Computed values

r2SCAN gives monoclinic CdSn₃Ta₂O₉ (Cm, monoclinic) a formation energy per atom of -2.11 eV per atom.
r2SCAN gives cubic barium peroxide (BaO₂) (Pa3̄, cubic) a formation energy per atom of -1.90 eV per atom. When BaO2 (I4/mmm) is measured, the formation enthalpy is -2.175 eV/atom (298 K).
r2SCAN gives tetragonal Fe₄AlSi₃ (P4/mmm, tetragonal) a formation energy per atom of -0.29 eV per atom.
r2SCANh gives orthorhombic Bi₃InO₆ (Cmc2₁, orthorhombic) a formation energy per atom of -1.30 eV per atom.
PBEsol predicts that Sc3RhSi3 (Pnma) has a formation energy per atom of -1.03 eV per atom.
r2SCAN+rVV10 predicts that Mg2ZnAs2 (P3m1) has a formation energy per atom of -0.60 eV per atom.
r2SCAN+rVV10 predicts that rutile GeO2 (P42/mnm) has a formation energy per atom of -1.90 eV per atom. Measurements on it find a formation enthalpy of -580.1 kJ/mol, or -2.004 eV/atom (298.15 K).
r2SCAN gives marcasite-type osmium ditelluride a formation energy per atom of -0.15 eV per atom.
r2SCAN gives orthorhombic Sc₄CoGe₈ (Pmm2, orthorhombic) a formation energy per atom of -0.54 eV per atom.
r2SCAN predicts that La2MgFeO6 (C2/m) has a formation energy per atom of -2.96 eV per atom.
r2SCAN+U gives trigonal Ni₄Ta₂O₉ (P3̄c1, trigonal) a formation energy per atom of -2.15 eV per atom.
r2SCAN predicts that monoclinic Sc₃Zr₂N₄ (C2/m, monoclinic) has a formation energy per atom of -1.86 eV per atom.
r2SCAN predicts that trigonal Hf₃NbAl₂C₂ (P3m1, trigonal) has a formation energy per atom of -0.73 eV per atom.
r2SCAN gives tetragonal W₃Ge₄ (I4/mmm, tetragonal) a formation energy per atom of 0.12 eV per atom.
r2SCAN gives orthorhombic BaMg₅In₂ (Immm, orthorhombic) a formation energy per atom of -0.25 eV per atom.
r2SCAN+U gives Ca6CdMnO8 (P4/mmm) a formation energy per atom of -2.88 eV per atom.
HSE06 predicts that orthorhombic RbTiTaO₅ (Pnma, orthorhombic) has a formation energy per atom of -2.91 eV per atom.
r2SCAN+rVV10 gives Mg3HgTe4 (P-43m) a formation energy per atom of -0.80 eV per atom.
PBE0 predicts that orthorhombic Mg₂TaN₃ (Cmc2₁, orthorhombic) has a formation energy per atom of -1.14 eV per atom.
r2SCAN gives hexagonal BaZnBe₂O₄ (P6̄2c, hexagonal) a formation energy per atom of -2.58 eV per atom.
r2SCAN+rVV10 predicts that dolomite-type MgSn(BO₃)₂ has a formation energy per atom of -2.57 eV per atom.
r2SCAN+rVV10 predicts that TlIBr (I4/mmm) has a formation energy per atom of -0.62 eV per atom.
r2SCAN gives Cu2CdGeTeSe3 (Cm) a formation energy per atom of -0.36 eV per atom.
r2SCAN+rVV10 gives orthorhombic magnesium thioaluminate (MgAl₂S₄) (Pnma, orthorhombic) a formation energy per atom of -1.41 eV per atom.
r2SCAN+rVV10 predicts that tetragonal PbTe₂ (I4/mcm, tetragonal) has a formation energy per atom of -0.28 eV per atom.
r2SCAN+D4 predicts that monoclinic Ta₂Te₃ (C2/m, monoclinic) has a formation energy per atom of -0.42 eV per atom.
r2SCAN+rVV10 predicts that tetragonal La₄Zn₂O (I4/mmm, tetragonal) has a formation energy per atom of -1.04 eV per atom.
r2SCAN gives cubic Ca₃CdS₄ (P4̄3m, cubic) a formation energy per atom of -1.79 eV per atom.
r2SCAN+rVV10 predicts that monoclinic Bi₆TiO₈(PO₄)₂ (C2, monoclinic) has a formation energy per atom of -2.01 eV per atom.
HSE06 gives orthorhombic Zn₂GeSiN₄ (Pmn2₁, orthorhombic) a formation energy per atom of -0.53 eV per atom.
PBEsol gives B2 RhBe a formation energy per atom of -0.61 eV per atom.
r2SCAN predicts that TiMoNi6 (Pmm2) has a formation energy per atom of -0.24 eV per atom.